{"formula": "tetragonal Na3Hg2In3Te8", "sg": "#81", "xc": "DFT-LDA", "mean electron mass [electron masses]": 0.09}
{"formula": "CuPdZnGa", "sg": "F-43m", "xc": "HSE", "density of states within about 0.2 eV of the Fermi level [states/eV per atom]": 0.229, "mean Fermi velocity [10⁵ m/s]": 14.08}
{"formula": "monoclinic CdPb2HgSTe3", "sg": "#6", "xc": "GGA-PBEsol", "volume [Å³ per atom]": 35.3}
{"formula": "Ir2SbAsSe2", "sg": "P21", "case": "-2.25% uniaxial strain along [001], other dimensions held", "xc": "GGA-PBEsol", "static permittivity": 22.9}
{"formula": "K2HgSe", "sg": "Fm-3m", "xc": "vdW-DF2", "energy of formation [eV per atom]": -1.05}
{"formula": "trigonal silver hexafluorotitanate", "sg": "#162", "xc": "AM05", "hole mass (harmonic mean over directions) [m_e]": 4.697}
{"formula": "trigonal B3P2Bi", "sg": "#156", "xc": "GGA-PBEsol", "density of states within about 0.4 eV of the Fermi level [states/eV per atom]": 0.099}
{"formula": "Ba2GaAl", "sg": "R3m", "case": "+1.5% biaxial strain in the (0001) plane", "xc": "DFT-LDA", "remark": "doubtful", "mean Fermi velocity [10⁵ m/s]": 2.318}
{"formula": "cubic Cu7Al", "sg": "#225", "xc": "r²SCAN", "resistivity at 300 K [μΩ cm]": 3.5}
{"formula": "tetragonal Pb5Au2O8", "sg": "#139", "xc": "MACE-MPA-0 (machine-learned potential)", "remark": "without LO-TO splitting", "top optical phonon [cm⁻¹]": 466}
{"formula": "monoclinic CuSn", "sg": "#11", "xc": "r²SCAN", "lowest optical phonon at the zone centre (negative if imaginary) [cm⁻¹]": 82.21}
{"formula": "MgHgSe2", "sg": "P3m1", "xc": "HSE", "energy of formation [eV per atom]": -0.86}
{"formula": "CaZrCu2", "sg": "P4/mmm", "xc": "GGA-PBEsol", "remark": "without LO-TO splitting", "top optical phonon [cm⁻¹]": 199}
{"formula": "MnWV4", "sg": "I-4m2", "xc": "WC", "net moment [μB per atom]": 0.29}
{"formula": "hexagonal TiSi2C3", "sg": "#186", "case": "+1% uniaxial strain along [0001]", "xc": "SOGGA11", "theoretical band gap [eV]": 1.13}
{"formula": "rhombohedral GaAl3P2Bi2", "sg": "#160", "case": "+1.5% biaxial strain in the (0001) plane", "xc": "SG4", "lowest optical phonon at the zone centre (negative if imaginary) [cm⁻¹]": 23.74}
{"formula": "monoclinic HfSnS2Se2", "sg": "#6", "xc": "rev-vdW-DF2", "volume [Å³ per atom]": 24.6}
{"formula": "trigonal LiHgBiF6", "sg": "#143", "case": "-0.5% uniaxial strain along [0001]", "xc": "GGA-PBEsol", "energy relative to the unstrained cell [meV/atom]": 0.075, "uniaxial stress, positive in tension [GPa]": -0.395}
{"formula": "Cu2CdSiS4", "sg": "Pmn21", "case": "at 10 GPa", "xc": "MACE-MPA-0 (machine-learned potential)", "volume [Å³ per atom]": 17.7, "observed": "Cu2CdSiS4 (Pmn21) at ambient pressure: volume = 19.24 Å³/atom (diffraction)"}
{"formula": "cubic TiCu2Al", "sg": "#225", "case": "+2% biaxial strain in the (110) plane, other dimensions held", "xc": "PET-OMAD-S (machine-learned potential)", "energy relative to the unstrained cell [meV/atom]": 9.665, "mean in-plane stress, positive in tension [GPa]": 5.584}
{"formula": "thorianite (thorium oxide)", "case": "-0.75% uniaxial strain along [111]", "xc": "GGA-PBEsol", "theoretical band gap [eV]": 4.42, "observed": "unstrained ThO2 (Fm-3m): band gap = 5.5 eV (approximate)"}
{"formula": "monoclinic NaO2Cl", "sg": "#15", "xc": "AFQMC", "cohesive energy [eV/atom]": 2.688}
{"formula": "trigonal RbCsZn2As2", "sg": "#164", "xc": "TASK", "theoretical band gap [eV]": 1.59}
{"formula": "chalcopyrite silver gallium ditelluride", "case": "-2.25% uniaxial strain along [110]", "xc": "HSE", "mean transverse strain [%]": 0.709}
{"formula": "trigonal RbCaSbCl6", "sg": "#149", "xc": "optB86b-vdW", "mean electron mass [electron masses]": 1.06}
{"formula": "LiTaRuSn", "sg": "F-43m", "xc": "rMS-RPBEl", "hole mass (harmonic mean over directions) [m_e]": 0.609}
{"formula": "tetragonal scandium orthotantalate", "sg": "#88", "xc": "evGW@r2SCAN", "theoretical band gap [eV]": 6.38}
{"formula": "tetragonal Hf3BC3", "sg": "#123", "xc": "GGA-PBEsol", "density [g/cm³]": 11.86, "mean distance to the nearest neighbour [Å]": 1.921, "lattice constant a [Å]": 3.263, "lattice constant c [Å]": 7.660, "mean distance from the Hf site to its first shell of neighbours [Å]": 2.295}
{"formula": "orthorhombic WVSiGe3", "sg": "#38", "xc": "HSE12+SOC", "theoretical band gap [eV]": 0.00}
{"formula": "tetragonal WPtCd", "sg": "#129", "case": "+3% biaxial strain in the (001) plane, other dimensions held", "xc": "MACE-MPA-0 (machine-learned potential)", "remark": "without LO-TO splitting", "top optical phonon [cm⁻¹]": 135}
{"formula": "BaSrCaRuO6", "sg": "I-4", "xc": "HSE", "remark": "doubtful: the cell and its end members may not have kept one structure", "energy of mixing from Ba2CaRuO6 and Sr2CaRuO6 in the I4/m structure [meV/atom]": 8.035}
{"formula": "tetragonal KLi2BP2", "sg": "#139", "xc": "GGA-PBEsol", "static permittivity": 11.5}